Computed values

| Formula | Symmetry | Case | Functional | Remark | Result | experimental value |
|---|---|---|---|---|---|---|
| face-centered cubic Ni | - | - | WC | - | elastic constant C12 176.3 GPa; elastic constant C44 136.2 GPa; largest spin moment on one atom 0.665 μB | C12 154.9 GPa (fcc, 298 K), C44 118.5 GPa (298 K), ordered moment 0.6 μB (for Ni, reduced to saturation at 0 K) |
| ordered MoSe₁.₅Te₀.₅ | #156 | (0001) biaxial strain, ε = -2.4% | GLLB-SC | - | mean electron mass 0.44 electron masses | - |
| MoFeIr₂B₂ | #31 | (010) biaxial strain, ε = -2% | GGA-PBEsol | - | net moment 0.33 μB per atom | - |
| MgZn2O3 | P-3m1 | - | rigid-ion Morse (force field) | - | energy relative to the C2/m order with 50% unlike pairs -0.743 meV/atom | - |
| sinoite (Si₂N₂O) | - | pressure: 5 GPa | revPBE+D3(BJ) | - | computed band gap 5.44 eV | - |
| InGaAl2Sb4 | P3m1 | P3m1 order with 10% unlike pairs | PBEsol+D3(BJ) | doubtful: it includes the strain energy of another functional's geometry | energy of formation -0.01 eV per atom | - |
| half-Heusler ZrNiSn | #216 | (001) biaxial strain, ε = -1% | GGA-PBEsol | without LO-TO splitting | top optical phonon 237 cm⁻¹ | - |
| Na₂O | #62 | +3% strain applied along the [100] axis | r²SCAN | doubtful | hole mass (harmonic mean over directions) 1.979 m_e | - |